According to DFT (PBEsol), orthorhombic WCu3 [Pmm2] has a volume of 12.6 Å³/atom.
According to MACE-MPA-0 (machine-learned potential), CuAu-ordered CuInS2 [P-4m2] (+2% biaxial strain in the (100) plane) has a volume of 22.5 Å³/atom. When unstrained CuInS2 (I-42d) is measured, the volume is 21.20 Å³/atom (diffraction).
According to vdW-DF2, hexagonal diamond Sn [P63/mmc] (-1% biaxial strain in the (0001) plane) has a volume of 39.8 Å³/atom. Experiment gives unstrained Sn (I41/amd) a volume of 27.06 Å³/atom (298 K, diffraction).
At the DFT (r2SCAN) level, trigonal YAl2S3 [P-3m1] shows a volume of 17.9 Å³/atom.